- tetragonal MoNi₈ [I4/mmm, #139]: r2SCAN width of the hyperbolic energy window 0.00 eV, chroma √(a*² + b*²) 2, CIE 1976 lightness (L*) 88, a* value 0.00, colour coordinate b* 2, minimum plasma energy over polarizations 3.68 eV
- (201)-oriented orthorhombic BaCaGe surface [Pnma, #62]: r2SCAN surface formation energy 0.64 J/m^2
- hexagonal Sr₂Pb₃O₈ [P6₃mc, #186]: HSE06 calculated minimum direct band gap 2.25 eV
- D019 MoRh₃: r2SCAN root-mean-square Fermi speed ⟨v_F²⟩^(1/2) 3.84 10⁵ m/s, intraband plasma frequency for a-axis polarisation 4.78 eV, b-axis plasma frequency 4.78 eV, plasma frequency for light polarized along c 4.84 eV
- tetragonal ThSbSe [P4/nmm, #129]: r2SCAN+rVV10 bulk elastic modulus 87 GPa
- (001)-oriented monoclinic Cu₃HgTe₂ surface [C2/m, #12]: r2SCAN+rVV10 vacuum work function 5.03 eV
- orthorhombic Nb₂BN [Cmcm, #63]: anisotropic Eliashberg theory in PBEsol superconducting transition temperature from anisotropic Eliashberg theory 8.0 K
- orthorhombic Cu₂ZnSnSe₂S₂ [Fmm2, #42]: r2SCAN ΔHf -0.52 eV/atom
- Fe2Be [I4/mcm], u: 0.5, j: 0.1, double counting: fixed, bands: r2scan, kelvin: 600: r2SCAN+DMFT at 600 K with U = 0.5 eV, J = 0.1 eV and a fixed double counting, paramagnetic, with an assumed rate for phonons (remark: with mostly assumed scattering) paramagnetic-state electrical resistivity at 600 K from dynamical mean-field theory 45 μΩ cm, Seebeck coefficient S of the paramagnetic phase at T = 600 K from DMFT 24.5 μV K⁻¹
- K2NiF4-type Ba2RuO4 [I4/mmm]: r2SCAN (remark: the magnetic order is undecided) total magnetic moment per atom 0.29 μ_B/atom
- orthorhombic CaSnN₂ [Pna2₁, #33]: G0W0 with spin-orbit coupling calculated band-gap energy 2.68 eV [measured: CaSnN2 (R-3m): band gap = 2.3 eV (UV-vis diffuse reflectance)]
- (0001)-oriented rhombohedral HfZr₂Co₉ surface [R-3m, #166]: r2SCAN surface formation energy 2.28 J/m^2
- monoclinic LaAuO₃ [P2₁/c, #14]: r2SCAN bulk elastic modulus 100 GPa
- wolframite-type manganese molybdate: HSE06 (remark: without spin-orbit coupling) minimum vertical separation between the two lowest conduction bands near the CBM (HSE06, up to 5 eV) 0.06 eV
- Hf3SnO8 [P1]: the Wannier-Mott model (on r2SCAN's masses and permittivity) Eb (Wannier-Mott) 0.570 eV, exciton Bohr radius (Wannier-Mott model) 2.8 Å
- hexagonal Sc₂AlTi₂N₃ [P6₃/mmc, #194]: r2SCAN shear modulus G 144 GPa, modulus of elasticity in tension 341 GPa